Computed values

Task: estimate the DFT-LDA result for FeTi2S4 (F-43m) (+3% biaxial strain in the (111) plane).
Answer: magnetic moment 0.0 μB/atom

Q: What does r2SCAN meta-GGA give for Au3Mg4 (#139) (ε_biax = +3.6% in the (110) plane, all other strains zero)?
A: The density of states within about 0.2 eV of the Fermi level is 0.307 states/eV per atom, the energy relative to the unstrained cell is 23.91 meV/atom and the mean in-plane stress, positive in tension is 5.158 GPa.

Task: estimate the EAM (force field) result for Co2PdPtNi5 (P-1) (P-1 order with 100% unlike pairs).
Answer: shear modulus (Hill average) 63.81 GPa, Young's modulus (Hill average) 171.9 GPa, highest zone-centre vibration of the computed cell 293.4 cm⁻¹, energy relative to the Cm order -0.662 meV/atom, Poisson's ratio (Hill average) 0.347 and longitudinal speed of sound in a polycrystal 4.923 km/s

Task: estimate the HISS result for C16H16N2Se4 (#2).
Answer: computed smallest direct gap 2.385 eV and hole mass (harmonic mean over directions) 2.403 m_e

Q: What does PET-OMAD-S (machine-learned potential) give for LaLiO4Ti (#129) (under an applied pressure of 9 GPa)?
A: The volume is 12 Å³/atom.
Measurements on LaLiO4Ti (P4/nmm) at ambient pressure find a volume of 12.28 Å³/atom (diffraction).

Task: estimate the MS2 result for AsCuLi2S4 (#121).
Answer: computed smallest direct gap 1.369 eV

Task: estimate the EAM (force field) result for CuMo2Ti3 (#123).
Answer: lowest optical phonon at the zone centre (negative if imaginary) 116.6 cm⁻¹

Q: What does SevenNet-0 (machine-learned potential) give for CaTi2O5 (P-1)?
A: The lowest optical phonon at the zone centre (negative if imaginary) is -93.28 cm⁻¹.

Q: What does MACE-MPA-0 (machine-learned potential) give for NbSSe (#164) (P-3m1 ordering, 12% unlike pairs) (remark: doubtful: it includes the strain energy of another functional's geometry)?
A: The formation energy is -0.9 eV/atom.

Task: estimate the HSE06 hybrid DFT result for powellite (CaMoO4) (under an applied pressure of 6 GPa).
Answer: computed smallest direct gap 5.008 eV
In experiments on CaMoO4 (tetragonal scheelite, I41/a) at ambient pressure, the band gap is 4.5 eV (single crystal, optical absorption).

Task: estimate the TM result for AlGaS2Te (Pmm2).
Answer: hole mass (harmonic mean over directions) 2.019 m_e

Q: What does PET-OMAD-S+D3(BJ) (machine-learned potential) give for AgCuZnSiS4 (I-4)?
A: The lowest optical phonon at the zone centre (negative if imaginary) is 59.81 cm⁻¹.

Q: What does DD-RSH-CAM give for ordered Mg0.25Cd0.75Te (#38)?
A: The computed band gap is 2.0 eV.

Task: estimate the HSE06 hybrid DFT result for F3InNi (#221).
Answer: volume 14 Å³/atom

Q: What does PET-OMat-S (machine-learned potential) give for CoRh2Sr2 (#71)?
A: The formation energy is -0.1 eV/atom.

Q: What does HSE06 hybrid DFT give for BiNSc3 (#221)?
A: The density of states within about 0.2 eV of the Fermi level is 0.645 states/eV per atom, the shear modulus (Hill average) is 53.71 GPa, the Young's modulus (Hill average) is 138.3 GPa, the elastic constant C11 is 175.0 GPa, the elastic constant C12 is 75.35 GPa and the elastic constant C44 is 56.47 GPa.

Task: estimate the RPA@r²SCAN result for NbAlF3 (Pm-3m).
Answer: formation energy -1.5 eV/atom

Q: What does OFR2 give for Al6IrNiTi4 (#44) (remark: doubtful: it includes the strain energy of another functional's geometry)?
A: The formation energy is -0.5 eV/atom.

Q: What does r²SCAN+rVV10 give for In2NiPd (#25) (+0.5% (001) biaxial strain)?
A: The volume is 16 Å³/atom.

Task: estimate the PET-OMat-S (machine-learned potential) result for BaSmGe2 (Cmcm).
Answer: volume 29 Å³/atom

Task: estimate the HSE06 hybrid DFT result for PdTa (#129) (ε_biax = +3% in the (001) plane, all other strains zero).
Answer: computed band gap 0.0 eV

Task: estimate the r2SCAN meta-GGA result for rock-salt HfN (#225).
Answer: density of states within about 0.2 eV of the Fermi level 0.293 states/eV per atom, mean Fermi velocity 11.21 10⁵ m/s, shear modulus (Hill average) 170.8 GPa, Young's modulus (Hill average) 428.8 GPa, elastic constant C11 630.3 GPa and elastic constant C12 122.8 GPa
Experimentally, HfN (Fm-3m) has a shear modulus of 174 GPa (rock salt), a Young's modulus of 498 GPa (rock salt, orientation average from single-crystal elastic constants), a C11 of 679 GPa (295 K, neutron scattering) and a C12 of 119 GPa (295 K, neutron scattering).

Task: estimate the r2SCAN meta-GGA result for RbSe4TlY2 (#187) (+2% (11-20) biaxial strain).
Answer: hole mass (harmonic mean over directions) 0.687 m_e, energy relative to the unstrained cell 5.797 meV/atom and mean in-plane stress, positive in tension 1.556 GPa

Task: estimate the WC result for HfPt2 (#139).
Answer: volume 17 Å³/atom